| formula | space group | system | theory | remark | result | experiment |
|---|---|---|---|---|---|---|
| rhombohedral V2O3 (10-11) | - | 7.9 Å slab | BEEF-vdW | doubtful: it includes the strain energy of another functional's geometry | surface formation energy 1.43 J/m² | - |
| monoclinic PbSn5Te6 | C2/m, No. 12 | Sb_Te center (site 1 of 2), on 1 of 18 sublattice sites | HSE06 | - | calculated gap between the highest occupied and lowest unoccupied levels 0.000 eV | - |
| monoclinic Ba4SiCl4 | C2/m, No. 12 | - | PET-MAD-S 1.6+D3(BJ) (machine-learned potential) | without LO-TO splitting | ω_max(Γ) 248 1/cm | - |
| tetragonal MgY2AlN | P4/mmm, No. 123 | O_N center, on 1 of 8 sublattice sites | r2SCAN | - | ΔE_sub -2.46 eV | - |
| hexagonal Ca2Cu3Zn | P63/mmc, No. 194 | - | PBEsol | - | B0 68 GPa | - |
| monoclinic Ti5Pt4NiGe5 | Cm, No. 8 | neutral V_Ge center (site 2 of 5), vs. pure elements, 45 atoms/cell | vdW-DF-cx | doubtful: it includes the strain energy of another functional's geometry | defect formation enthalpy ΔHf 4.26 eV | - |
| trigonal GaB3N3P (11-20) | P3m1, No. 156 | 4.3 Å slab | PET-OMAD-S (machine-learned potential) | - | surface formation energy 0.87 J/m² | - |
| monoclinic Bi5Sb7 | Cm, No. 8 | neutral V_Sb center (site 1 of 5), Bi-rich limit, 36-atom supercell | PBEsol | doubtful | defect formation enthalpy ΔHf 1.43 eV | - |
| tetragonal RhNi4Cu4 (100) | I4/mmm, No. 139 | 7.6 Å slab | r²SCAN+rVV10 | - | surface formation energy 2.38 J/m² | - |
| orthorhombic Ca2CuO3 | Immm, No. 71 | La_Ca center, on 1 of 10 sublattice sites | PBEsol | - | DOS near EF (about ±0.4 eV) 0.174 states/eV per atom | - |
| rhombohedral Ir3Co4 (11-20) | R-3m, No. 166 | 6.6 Å slab | r2SCAN | - | surface formation energy 2.57 J/m² | - |
| orthorhombic Pd3Te2 (110) | Cmcm, No. 63 | 3.7 Å slab | LDA | - | WF 4.74 eV | - |
| orthorhombic Ru2NiAg | Cmmm, No. 65 | In_Ru center, on 1 of 18 sublattice sites | r2SCAN | - | ΔE_sub -1.30 eV | - |
| monoclinic Ac4CoCl5 | C2/m, No. 12 | neutral Ac_i center, vs. pure elements, 30 atoms/cell | PBEsol | - | defect formation enthalpy ΔHf 1.38 eV | - |
| tetragonal Ir3Si (101) | I4/mcm, No. 140 | 4.4 Å slab | r2SCAN | - | DOS near EF (about ±0.2 eV) 1.023 states/eV per atom | - |
| RbIrPoO6 | P312 | (11-20) surface, 5.5 Å film | mBEEF | - | highest spin moment of any atom 0.308 μB | - |
| rhombohedral ZrSHBr | R3m, No. 160 | free-standing 2D crystal, 2-layer stack | r²SCAN+D3(BJ) | - | energy of cleavage 0.49 J/m² | - |
| rhombohedral Mg4Pt3 | R-3m, No. 166 | - | PET-OMAD-S (machine-learned potential) | - | formation energy from the elements -0.71 eV atom⁻¹ | - |
| orthorhombic Y2SSe2 (010) | Immm, No. 71 | 11.2 Å slab | HSE06 | - | mean nearest-neighbour distance 2.748 Å; distance between the top and bottom atomic planes of the slab 8.959 Å; shortest interatomic distance d_min 2.721 Å | - |
| cubic ErAu2In | Fm-3m, No. 225 | - | PBEsol | - | unit-cell parameter a 6.887 Å; theoretical density 13.75 g/cm3; mean nearest-neighbour distance 2.982 Å; shortest interatomic distance d_min 2.982 Å | a = 6.864 Å (diffraction) |
| Sc2S2Se | Immm | (100) surface, 3.7 Å film | HSE06 | - | E_vac − E_VBM 6.23 eV | - |
| Zr4CN3 | P-3m1 | - | r²SCAN+D3(BJ)-ATM | - | DOS near EF (about ±0.2 eV) 0.261 states/eV per atom | - |
| Sc4SiS3 | I4/mmm | Se substituting for S (site 1 of 2), 1 in 12 | r2SCAN | - | unit-cell parameter a 5.291 Å; lattice parameter c 10.63 Å; average distance from the dopant site to its 6 nearest neighbors 2.716 Å; ΔV_atom/V_atom 0.929 % | - |
| tetragonal NbRhPtCu | I-4m2, No. 119 | - | r²SCAN+rVV10 | - | DOS near EF (about ±0.4 eV) 0.401 states/eV per atom | - |